Computed values

tetragonal BeCdSe₄Zn₂ (P-42m)
functional: r²SCAN+D4
static dielectric constant: 9.3

CsSrCO3F (P-6m2), +1.5% biaxial strain in the (11-20) plane
functional: r²SCAN
static dielectric constant: 6.8

monoclinic SnSr₂Te₃ (C2/m)
functional: GGA-PBEsol
remark: doubtful
static dielectric constant: 24.2

tetragonal CdK₂SiTe₄ (I-42m), shear strain of +3.6% between the [110] and [001] directions
functional: GGA-PBEsol
remark: doubtful
static dielectric constant: 10.8

cubic O₂Zn (Pa-3), under biaxial strain of -4.5% in the (001) plane
functional: GGA-PBEsol
static dielectric constant: 11.5

orthorhombic GeMg₂O₄ (Imma), pressurized to 12 GPa
functional: GGA-PBEsol
static dielectric constant: 7.9

triclinic Al₂Ba₂Ga₂S₃Se₅ (P1)
functional: GGA-PBEsol
static dielectric constant: 9.4

cubic Ba₂GaO₆Ta (Fm-3m)
functional: r²SCAN+D3(BJ)-ATM
static dielectric constant: 26.8

rhombohedral BaO₃Si (R-3m), -1.5% strain applied along the [1-100] axis
functional: r²SCAN+D4
static dielectric constant: 19.2
experiment: unstrained BaO3Si (P212121): static permittivity 11.1 (polycrystal, 92.4% dense, Hakki-Coleman resonator)

monoclinic In₂Li₂S₃Se (C2)
functional: r²SCAN
static dielectric constant: 7.8

monoclinic Cs₂Li₂O₄Sn (C2/m)
functional: r²SCAN
static dielectric constant: 12.3

triclinic Mg₅S₂Se₃TeZn (P1)
functional: GGA-PBEsol
static dielectric constant: 8.0